First-principles data

GGA-PBEsol predicts that WPdNi (space group Cmcm) has a V/N of 13.3 Å³/atom. PET-OMAD-S (machine-learned potential) predicts that alpha-SrSiO3 (space group C2/c) (+1.6% biaxial strain in the (100) plane) has a V/N of 15.1 Å³/atom. Measurements on unstrained SrSiO3 (C2/c) find a volume of 14.92 Å³/atom (293 K, diffraction). r2SCAN+D3(BJ) predicts that SnHf2S5Se (space group P3m1) has a V/N of 23.0 Å³/atom. AM05 gives LaAg3In2 (space group Cmmm) a V/N of 22.0 Å³/atom. GGA-PBEsol predicts that ZrTiSi2 (space group Pmc21) has a V/N of 16.0 Å³/atom. GGA-PBEsol gives Ti2ZnN (space group P63/mmc) (+1.2% uniaxial strain along [1-100]) a V/N of 12.8 Å³/atom. HSE06 predicts that PtPd6Ag (space group Fm-3m) has a V/N of 15.2 Å³/atom. PET-OMat-S (machine-learned potential) predicts that chalcopyrite GaCuTe2 has a V/N of 28.2 Å³/atom. GGA-PBEsol gives PdBa2O3 (space group Immm) a V/N of 17.0 Å³/atom. Experiment gives it a volume of 17.39 Å³/atom (diffraction). MACE-MPA-0 (machine-learned potential) gives In2Ir2B (space group Immm) a V/N of 16.2 Å³/atom. r²SCAN predicts that KScSe2 (space group R3m) has a V/N of 28.7 Å³/atom. rev-vdW-DF2 gives TeS2 (space group P-3m1) a V/N of 24.2 Å³/atom. MACE-MPA-0 (machine-learned potential) gives Al6Ge5 (space group R-3c) a V/N of 20.7 Å³/atom. LDA predicts that CuCaO2 (space group P4/mmm) (-0.75% [110] uniaxial strain) has a V/N of 11.0 Å³/atom. rev-vdW-DF2 gives ordered ZrIn0.5Al0.5 (space group I-4m2) a V/N of 21.2 Å³/atom. vdW-DF-cx gives Li2K2SeS (space group Imma) a V/N of 23.0 Å³/atom. SOGGA gives ZrNi4Ga (space group F-43m) a V/N of 12.5 Å³/atom. GGA-PBEsol gives Ga6P3NSb2 (space group Cm) a V/N of 20.8 Å³/atom. LDA gives ordered Sr0.5Ca0.5As (space group P-6m2) a V/N of 26.8 Å³/atom. r²SCAN predicts that ordered InAs0.75Sb0.25 (space group Amm2) has a V/N of 30.2 Å³/atom. BEEF-vdW predicts that Al4Ti5Y (space group P4/mmm) has a V/N of 17.6 Å³/atom. HSE06 predicts that Zn3CdSTe3 (space group R3m) has a V/N of 28.0 Å³/atom. HSE06 gives W2ZnS4 (space group Fd-3m) a V/N of 17.8 Å³/atom. LDA predicts that Al3Ag2Ti (space group Pm) has a V/N of 15.6 Å³/atom. r²SCAN gives ZnCd2Te3 (space group Imm2) a V/N of 32.9 Å³/atom. mBEEF gives Pb2MgS2Se (space group Immm) a V/N of 24.5 Å³/atom. PET-MAD-S 1.6 (machine-learned potential) predicts that ordered Sr0.5Ca0.5Cl (space group R-3m) (remark: doubtful: it relaxed to a cell whose proportions differ from the given one's by over 8%) has a V/N of 36.3 Å³/atom. LDA gives O3-NaCoO2 (space group R-3m) a V/N of 8.9 Å³/atom. HISS gives ZrSc2Pt3Pd3In3 (space group Imm2) (-2% biaxial strain in the (100) plane) a V/N of 17.1 Å³/atom. PET-MAD-S 1.6+D3(BJ) (machine-learned potential) gives hexagonal La2O3 (space group P-3m1) (+1.5% [1-100] uniaxial strain) a V/N of 16.1 Å³/atom. When unstrained La2O3 (Ia-3) is measured, the volume is 18.62 Å³/atom (diffraction). revPBE0 gives ordered MgS0.8Se0.2 (space group R3m) a V/N of 23.8 Å³/atom. GGA-PBEsol predicts that SrSi2-type BaSi2 has a V/N of 24.6 Å³/atom. Experiment gives BaSi2 (P-3m1) a volume of 25.20 Å³/atom (diffraction).